Computed values

When an IrGe₄As₃(103) slab [P1] is calculated with r2SCAN+rVV10 (remark: may be polar), the surface energy σ is 1.29 J/m2.
When the V_{N} (q = 0) defect in MgCr₂N₃ [P-3m1] (N-rich conditions) is calculated with r2SCAN, the E_form is 0.93 eV.
When Rb₃La₄BiTiTa₄O₂₁ [P2₁/m] is calculated with PBEsol, the volume per atom is 16.4 Å³ per atom.
We ran r2SCAN on ZrZnAsN [Pmmn] and found that its net spin moment is 0.00 Bohr magnetons per atom.
We ran r2SCAN on Nb₈Fe₉Al₇ [R-3m] and found that its net spin moment is 0.00 Bohr magnetons per atom.
We ran r2SCANh on MgAl2SnN4 [I-4] and found that its computed minimum direct energy gap is 3.39 eV, its volumetric mass density is 4.41 g/cm³ and its energy above the lowest-energy combination of other phases is 40 meV per atom.
When Li₂Ga₂W₃TeO₁₆ [P2] is calculated with DD-r2SCANH with spin-orbit coupling, the computed energy band gap is 5.35 eV.
When VOsIrZn [F-43m] is calculated with r2SCAN, the computed energy band gap is 0.00 eV.
We ran HSE06 on Sn(SO₄)₂ [Pa-3] and found that its E_f is -1.36 eV/atom. Experimentally, Sn(SO4)2 (phase not stated) has a formation enthalpy of -389.4 kcal/mol (298 K).
We ran r2SCAN on BaPdSnSe₄ [I4/mcm] and found that its volume per atom is 29.4 Å³ per atom.
We ran HSE06 on BaHf3TiV7O24 [P1] and found that its E_f is -2.89 eV/atom.
When Mg3MoO6 [R3] (ion: Li, by: interstitial, directions: 1) is calculated with r2SCAN (on a learned potential's structures, which DFT didn't relax again where its forces were small, with any size correction from that potential's own relaxations), the diffusion barrier of interstitial lithium along the most favourable path is 0.98 eV.
When a ZnBeGeSiN₄(010) slab [Pc] is calculated with r2SCAN, the ionization potential (IP) is 5.71 eV.
When MgScAlSe₄ [Pnma] is calculated with r2SCAN, the E_f is -1.51 eV/atom.
We ran r2SCAN+rVV10 on Li2CaMg2HfN4 [P-3m1] and found that its bulk modulus is 130 GPa.
We ran r2SCAN on BaSc4SnSbTe4 [P2/m] and found that its volume per atom is 32.0 Å³ per atom.
When an ordered Sc₀.₈In₀.₂N(310) slab [I4/m] is calculated with r2SCAN, the surface energy σ is 1.24 J/m2.
We ran HSE06 on Be₂SiO₄ [I-42d] and found that its computed minimum direct energy gap is 8.12 eV. Experiment gives Be2SiO4 (R-3) a band gap of 8.5 eV (single crystal, 300 K, estimate from VUV reflection and luminescence excitation spectra).
We ran r2SCAN on Pd₃Cu₂ [P4/mmm] (remark: the magnetic order is undecided) and found that its net spin moment is 0.05 Bohr magnetons per atom.
We ran r2SCAN+rVV10 on CsSc₁₂Te₁₅ [P-62m] and found that its bulk modulus is 27 GPa.
When Na₂BaBi₃TcO₁₃ [R3] is calculated with vdW-DF-cx, the volumetric mass density is 5.72 g/cm³ and the energy above the lowest-energy combination of other phases is 50 meV per atom.
When a BaPt₅(10-10) slab [P6/mmm] is calculated with r2SCAN, the work function is 3.00 eV.
We ran r2SCAN on a Th₂TiN₃(011) slab [Immm] and found that its surface energy σ is 1.67 J/m2.
When RuTaO₅ [P2/c] is calculated with r2SCAN, the shear modulus G is 87 GPa and the elastic modulus is 219 GPa.